monoclinic TlGaSe2 in C2/c
functional: vdW-DF2
formation enthalpy: -0.60 eV per atom

Mg₇Si₄O₁₄(OH)₂ in C2
functional: RPBE
computed band gap: 4.21 eV

α-tin monoselenide
functional: HSEsol
G (polycrystalline average): 22.6 GPa
isotropic modulus of elasticity E: 55.7 GPa
effective isotropic Poisson ratio: 0.234
stiffness matrix element C11: 70.6 GPa
stiffness matrix element C12: 15.5 GPa
stiffness matrix element C13: 17.8 GPa
observed: shear modulus = 16 GPa (α), Young's modulus = 26.4 GPa (ultrasonic pulse echo), Poisson's ratio = 0.37 (ultrasonic pulse echo)

α-CsCl in Pm-3m
functional: optB88-vdW
cell volume per atom: 34.5 Å³ per atom
observed: volume = 35.04 Å³/atom (diffraction)